Formula, Space group, Functional, Remark, Result, experimental value
CsCl-type LuZn, -, r2SCAN meta-GGA, -, mean Bader atomic volume of lutetium 16.7 Å^3; mean Bader atomic volume of zinc 24.8 Å^3, -
In5Ga2Sn, "P-1, no. 2", r2SCAN meta-GGA, -, C45 6.7 GPa; C46 -1.0 GPa; C56 -8.0 GPa, -
Zr6MnAs2, P-62m, r2SCAN meta-GGA, -, average Bader charge of Zr 0.95 e; average Bader charge of Mn -1.89 e; average Bader charge of As -1.89 e, -
Sc8FeSn2, "Immm, no. 71", r2SCAN meta-GGA, "metallic, and in good metals electrons carry most of the heat", bulk modulus divided by modulus of rigidity 1.70; longitudinal sound velocity 5.21 km/s; vt 3.00 km/s; Debye sound velocity vD 3.33 km/s; Debye temperature 354 K; minimum phonon thermal conductivity 0.79 W/m·K, -
MnAu2Zn8, Immm, r2SCAN meta-GGA, -, formation energy from the elements -0.14 eV atom⁻¹, -
Li2MnSiO4(CO3), "P2_1/m, no. 11", r²SCAN+U, -, b-axis hole effective mass 1.4 m₀; mh* (7° from a) 20 m₀, -
C5H9LiO2, "P2_1/c, no. 14", r²SCAN+rVV10, -, mean atomic volume 8.4 Å3/atom, "volume = 8.75 Å³/atom (100 K, diffraction)"
MgCo2NiC, "P4/mmm, no. 123", r2SCAN meta-GGA, -, 3d-projected local density of states at the Fermi level per eV per cobalt atom 0.31; 3d-projected local density of states at the Fermi level per eV per nickel atom 0.11; 2p-projected local density of states at the Fermi level per eV per carbon atom 0.028, -